Simulation summary

With r2SCAN, we obtain for rock-salt zirconium monocarbide a cell volume per atom of 13.1 Å^3/atom. In experiments on it, the volume is 12.98 Å³/atom (298 K, diffraction).
Calculations on Ca3AsCl3 (Pm-3m) with rev-vdW-DF2 yield a mass density of 2.69 g cm⁻³ and an E_hull (compound itself excluded from the hull) of -22 meV atom⁻¹.
With r2SCAN+rVV10, averaged at 300 K, we obtain for SrAg2GeS4 (I222, #23) an avg. mh* of 0.45 m0.
With r2SCAN+rVV10, we obtain for cesium chromium trichloride (Pm-3m, #221) a cell volume per atom of 25.0 Å^3/atom. In experiments on CsCrCl3 (P63mc), the volume is 28.38 Å³/atom (diffraction).
With r2SCAN, we obtain for LiCuZrS3 (Cmc21) a mass density of 3.78 g cm⁻³, an E_hull (compound itself excluded from the hull) of 7 meV atom⁻¹ and an E_coh of 4.71 eV/atom.
Calculations on Rb2InBrCl2 (P4/nmm, #129) with optB86b-vdW yield a mass density of 3.41 g cm⁻³ and an E_hull (compound itself excluded from the hull) of 18 meV atom⁻¹.
Calculations on low-temperature magnesium nickel hydride with r2SCAN+rVV10 yield a magnetic moment per atom of 0.00 μ_B/atom.
Calculations on chalcopyrite ZnSnP2 (I-42d) with G0W0@r2SCAN (with r2SCAN's spin-orbit coupling added) yield a theoretical direct bandgap Eg,dir (G0W0 with SOC) of 1.64 eV and a lowest direct bandgap relative to the fundamental bandgap (one-shot GW with spin-orbit interaction) of 0.00 eV.